First-principles data

DFT (PBE) gives In2GaAlS6 (space group R3) a volume of 20.4 Å^3/atom.
PET-OMAD-S+D3(BJ) (machine-learned potential) predicts that In3GaSe4 (space group P3m1) has a formation energy of -0.43 eV per atom.
GFN1-xTB (tight binding) predicts that Sn6Ge3Si (space group R3m) (+0.8% biaxial strain in the (0001) plane) has a strain-induced change in total energy of 1.205 meV atom⁻¹ and an average of the two in-plane principal stresses (tension taken as positive) of 0.697 GPa.
HSEsol gives a sheet of GeSe an electron affinity (EA) of 3.29 eV.
CHGNet 0.3.0 (machine-learned potential) predicts that calcite-type VBO3 (space group R-3c) has a volume of 9.4 Å^3/atom. When it is measured, the volume is 8.64 Å³/atom (diffraction).
PET-OMat-S (machine-learned potential) predicts that Cs3SbAsCl9 (space group P3m1) has a formation energy of -1.57 eV per atom.
MACE-MPA-0+D3(BJ) (machine-learned potential) gives Sr2ZrSnO6 (space group Fm-3m) a volume of 14.0 Å^3/atom.
DFT (PBE) gives Fe2Ni2O (space group Cmmm) a total magnetic moment per atom of 1.50 Bohr magnetons per atom.
DFT-LDA predicts that In3Ga2Al2P7 (space group R3m) ((10-10) biaxial strain, ε = +1.2%) has a volume of 22.3 Å^3/atom.
HSE06@PBE gives K3Au3Sb2 (space group R-3m) a calculated E_gap of 1.55 eV.
AM05 gives B4PN3 (space group P-43m) a volume of 7.3 Å^3/atom.
DFT-LDA predicts that ilmenite-type MgGeO3 (space group R-3) has an electron band mass of 0.36 m_0.
WC gives rhombohedral Sb (space group R-3m) (+2.25% biaxial strain in the (0001) plane) (remark: doubtful) an electronic density of states near the Fermi level (within about 0.2 eV) of 0.082 states/eV per atom.
r2SCAN meta-GGA predicts that Al4AsSb3 (space group Cmmm) (at 4 GPa) has a volume of 19.8 Å^3/atom.
DFT-LDA gives hafnium(IV) silicate (space group F-43m) ((111) biaxial strain, ε = +2%) (remark: doubtful) a reciprocal of the direction-averaged inverse hole effective mass of 1.887 m_0.
DFT (PBE) predicts that TaNb2W4Al (space group P4/mmm) has a volume of 16.8 Å^3/atom.
DFT (PBEsol) predicts that Ga3P2Sb (space group P3m1) has a volume of 22.8 Å^3/atom.
r2SCAN meta-GGA predicts that MnCoAs2O7 (space group C2) has a total magnetic moment per atom of 0.00 Bohr magnetons per atom.
DFT (PBE) predicts that SiSnGe2O8 (space group Cmmm) has a reciprocal of the direction-averaged inverse hole effective mass of 1.553 m_0.
PET-OMat-S (machine-learned potential) predicts that a 2D form of niobium(IV) selenide (+0.5% equibiaxial in-plane strain) (remark: without LO-TO splitting) has an ω_max(Γ) of 278 cm-1.
SevenNet-l3i5 (machine-learned potential) gives WC-type MoN (space group P-6m2) a formation energy of -0.34 eV per atom. Experimentally, MoN (phase not stated) has a formation enthalpy of -70 kJ/mol.
DFT-LDA gives AuCu2 (space group P-3m1) (-1% [0001] uniaxial strain) a calculated E_gap of 0.00 eV.
PET-MAD-S 1.6 (machine-learned potential) gives Li2Ca4AgCd (space group R-3m) a bulk modulus of 27 GPa.
rev-vdW-DF2 predicts that TiMoS4 (space group P-6m2) (-1.5% uniaxial strain along [1-100]) has a calculated E_gap of 0.00 eV.
HSEsol predicts that MnFe2Al (space group I4/mmm) has a calculated E_gap of 0.00 eV.
DFT (PBE) gives stishovite (silicon(IV) oxide) a lowest optical-branch frequency at the BZ center (negative for an imaginary mode) of 223.0 cm-1, an orientationally averaged electronic relative permittivity εr,∞ of 3.469, a long-wavelength refractive index n∞ averaged over polarisation directions of 1.862 and a birefringence (ne − no) of 0.048. As measured, SiO2 (P42/mnm) has a refractive index of 1.8 (stishovite, at 589 nm, single value) and a size of the birefringence of 0.027 (stishovite, at 589 nm, uniaxial positive). As measured, SiO2 (α-quartz, P3121) has an electronic permittivity of 2.4.
DFT (PBEsol) predicts that HfZrO4 (space group R-3m) has a volume of 10.7 Å^3/atom.
rev-vdW-DF2 gives W3NbS4Te4 (space group Pm) ((010) biaxial strain, ε = +2.4%) an electronic density of states near the Fermi level (within about 0.4 eV) of 0.353 states/eV per atom.
DFT-LDA predicts that InGaAl2N4 (space group P-6m2) (at 2 GPa) has an electron band mass of 0.18 m_0.
PBE+D4 gives Zn4Te2SSe (space group C2) (C2-ordered) an electron band mass of 0.11 m_0.
rev-vdW-DF2 predicts that PbSnO2 (space group P4mm) has a bulk modulus of 36 GPa.
BLYP gives lanthanum orthotantalate (space group P2/c) a formation energy of -3.56 eV per atom.